Simulation summary

At the WC level, titanium monosilicide (TiSi) (Cmmm) shows a density of states within about 0.2 eV of the Fermi level of 0.599 states/eV per atom.
At the DFT-PBE level, Zr2N (P4_2/mnm) shows a density of states within about 0.2 eV of the Fermi level of 0.509 states/eV per atom.
At the DFT-PBE level, the (001) Pd2Ni3 surface (C2/m) (film thickness 16.4 Å) shows a density of states within about 0.2 eV of the Fermi level of 1.593 states/eV per atom, a spin polarisation near the Fermi level of -79.17 % and a largest spin moment on one atom of 0.869 μB.
According to DFT (r2SCAN), the (100) Ni2Cu5 surface (C2/m) (film thickness 8.2 Å) has a density of states within about 0.2 eV of the Fermi level of 0.610 states/eV per atom.
According to r2SCAN+rVV10, the (001) MoCrSi2 surface (P2_1) (film thickness 4.7 Å) has a density of states within about 0.2 eV of the Fermi level of 0.794 states/eV per atom.
According to RPBE, the (010) surface of CuIn2 (C2/m) (5.2 Å film) (remark: doubtful) has a density of states within about 0.2 eV of the Fermi level of 0.561 states/eV per atom.
At the DFT-PBE level, InBNSb (R3m) shows a density of states within about 0.2 eV of the Fermi level of 0.126 states/eV per atom.
According to PBE+D3, a (100) slab of calcium diazenide (CaN2) (I4/mmm) (film thickness 3.6 Å) has a density of states within about 0.2 eV of the Fermi level of 0.457 states/eV per atom.
According to DFT-PBE, a (100) film of indium (In) (thickness ≈ 8 Å) (remark: doubtful) has a density of states within about 0.2 eV of the Fermi level of 0.373 states/eV per atom.
At the DFT (LDA) level, TiMnGa2 (Pmmm) shows a density of states within about 0.2 eV of the Fermi level of 0.730 states/eV per atom, a mean Fermi velocity of 3.158 10⁵ m/s, a spin polarisation near the Fermi level of 14.13 % and a largest spin moment on one atom of 2.434 μB.
At the r2SCAN+rVV10 level, the (100) Ni2PI surface (Pmn2_1) (film thickness 7.0 Å) shows a density of states within about 0.2 eV of the Fermi level of 0.631 states/eV per atom.
According to vdW-DF, the (11-20) WMoC surface (P3m1) (film thickness 7.6 Å) has a density of states within about 0.2 eV of the Fermi level of 0.714 states/eV per atom.
According to r2SCAN+SOC, the (0001) ordered Hf0.2Zr0.8Se2 surface (R-3m) (film thickness 15.0 Å) has a density of states within about 0.2 eV of the Fermi level of 0.165 states/eV per atom.
According to DFT-PBEsol, the (010) surface of NiSi (Pmmn) (4.9 Å film) has a density of states within about 0.2 eV of the Fermi level of 0.537 states/eV per atom.
According to DFT-PBE, the (001) W3Ge2Si4 surface (C2/m) (film thickness 4.5 Å) has a density of states within about 0.2 eV of the Fermi level of 0.485 states/eV per atom.
According to PW91, iron monoaluminide (FeAl) (Pm-3m) has a density of states within about 0.2 eV of the Fermi level of 1.065 states/eV per atom, a mean Fermi velocity of 3.232 10⁵ m/s, a spin polarisation near the Fermi level of -73.02 % and a largest spin moment on one atom of 0.705 μB. When it is measured, the ordered moment is 0 μB (for Fe).